Computed values

When trigonal Ga$_3$Pt$_2$ (#164) is calculated with DFT (PBEsol), the bulk resistivity × MFP, c direction is 24.81 10⁻¹⁶ Ω m².

We ran DFT (PBEsol) on CaSiF6 (Fm-3m) (remark: without LO-TO splitting) and found that its highest-frequency Γ mode without LO–TO splitting is 710 cm-1.

We ran GFN1-xTB (tight binding) on tetragonal Al$_4$As$_3$Sb (#121) and found that its modulus of rigidity (Hill average) is 24.59 GPa, its Young's modulus E in the Hill approximation is 65.90 GPa, its c$_{11}$ is 89.46 GPa, its c$_{12}$ is 58.29 GPa, its c$_{13}$ is 58.34 GPa and its c$_{33}$ is 88.63 GPa.

When BeZnS2 (P-4m2) is calculated with SCAN, the frequency of the lowest Γ-point optical mode (negative values denote imaginary frequencies) is 149.1 cm-1.

When hexagonal BN (#187) is calculated with GW (G0W0 from PBE), the calculated direct gap E$_g$,dir is 6.108 eV. In the lab, BN (hexagonal (h-BN), P63/mmc) shows a smallest direct gap of 6.45 eV (film, doped, 300 K, photocurrent excitation spectroscopy).

When trigonal BNb$_2$ (#164) (on the lattice of Nb2C) is calculated with DFT (PBEsol), the product of resistivity and electron mean free path in the ab plane is 8.375 10⁻¹⁶ Ω m² and the bulk resistivity × MFP, c direction is 14.63 10⁻¹⁶ Ω m².

We ran PET-OMAD-S+D3(BJ) (machine-learned potential) on KTaO3 (Pm-3m) (+1% biaxial strain in the (001) plane) and found that its strain energy per atom is 3.777 meV/atom and its average in-plane normal stress (+ tensile, − compressive) is 4.735 GPa.

When CsCl-type RuSi is calculated with DFT (PBEsol), the mean atomic volume is 12.3 A^3/atom.

When MgO (Fm-3m) is calculated with SCAN, the calculated energy band gap is 5.69 eV. In the lab, it shows a band gap of 7.83 eV.

We ran r2SCAN meta-GGA on β-Ga$_2$O$_3$ and found that its mean atomic volume is 10.6 A^3/atom. In experiments on it, the volume is 10.44 Å³/atom (273 K, diffraction).

When rhombohedral LuRbS$_2$ (#166) is calculated with DFT (PBEsol), the density is 5.321 g/cc, the mean nearest-neighbour distance is 2.832 Å, the a is 3.936 Å, the unit-cell edge length c is 22.65 Å and the average distance from the Rb site to its 6 nearest neighbors is 3.257 Å. Measurements on LuRbS2 (R-3m) find a = 3.973, c = 22.818 Å (diffraction).

When L11 AgPt (#166) is calculated with DFT-LDA, the calculated energy band gap is 0.00 eV.

We ran DFT (PBEsol) on sphalerite TeZn and found that its mean atomic volume is 27.9 A^3/atom. Measurements on it find a volume of 28.22 Å³/atom (diffraction).

When rhombohedral perovskite KNbO$_3$ (-2.25% biaxial strain in the (0001) plane) is calculated with PET-MAD-S 1.6+D3(BJ) (machine-learned potential), the strain energy per atom is 11.19 meV/atom and the average in-plane normal stress (+ tensile, − compressive) is -6.455 GPa.

When tetragonal CaO$_2$Sr (#123) is calculated with DFT-LDA, the compression modulus is 115 GPa.

When rhombohedral GaN$_2$Sc (#166) is calculated with DFT (PBEsol), the frequency of the lowest Γ-point optical mode (negative values denote imaginary frequencies) is 134.7 cm-1, the Tr(κ$_L$)/3 at room temperature is 10.52 W m-1 K-1, the basal-plane (⊥ c) lattice thermal conductivity at room temperature is 11.27 W m-1 K-1, the c-axis lattice thermal conductivity at room temperature is 9.018 W m-1 K-1 and the average lattice thermal conductivity of the isotopically pure crystal at room temperature is 10.57 W m-1 K-1.

We ran PET-OMat-S (machine-learned potential) on MgHgS2 (P-4m2) and found that its compression modulus is 52 GPa.

When polar LiO$_3$Os is calculated with PET-OMAD-S (machine-learned potential), the modulus of rigidity (Hill average) is 77.91 GPa, the Young's modulus E in the Hill approximation is 200.5 GPa, the c$_{11}$ is 257.1 GPa, the c$_{12}$ is 75.25 GPa, the c$_{13}$ is 128.2 GPa and the c$_{33}$ is 238.1 GPa.

We ran RPBE on hexagonal N$_2$VW (#187) and found that its mean atomic volume is 9.7 A^3/atom.

We ran PW91 on wurtzite MgSe (P63mc) and found that its electron effective mass m* is 0.20 mₑ.

We ran MACE-MPA-0 (machine-learned potential) on cubic GaP (-3% biaxial strain in the (111) plane, other dimensions held) and found that its strain energy per atom is 23.53 meV/atom and its average in-plane normal stress (+ tensile, − compressive) is -6.363 GPa.

When trigonal AlIn$_3$P$_4$ (#156) (on the lattice of Ga3AlP4) is calculated with DFT (PBEsol), the mean nearest-neighbour distance is 2.338 Å and the average distance from the In site to its 4 nearest neighbors is 2.387 Å.

We ran r2SCAN0 on wurtzite MgS (#186) and found that its calculated energy band gap is 5.64 eV.

When antifluorite Na$_2$S (#225) (-1.5% biaxial strain in the (110) plane) is calculated with DFT (PBEsol), the density is 1.929 g/cc, the mean nearest-neighbour distance is 2.779 Å, the d$_{min}$(S–first shell) is 2.779 Å, the longest S–neighbour distance in the first coordination sphere is 2.810 Å and the strain perpendicular to the (110) plane is 1.006 %. As measured, unstrained Na2S (C1, Fm-3m) has a density of 1.856 g/cm³.